Calculated properties

* C26H10F2N4S2 [P-1], at 3 GPa: rVV10 (remark: doubtful: the cell isn't fully relaxed) volume 9.7 Å3/atom; vs observed: C26H10F2N4S2 (P-1) at ambient pressure: volume 11.63 Å³/atom (298 K, diffraction)
* MgAg2TeSe4 [Imma], Imma-ordered, unlike-pair fraction 62%: PET-OMAD-S (machine-learned potential) volume 21.7 Å3/atom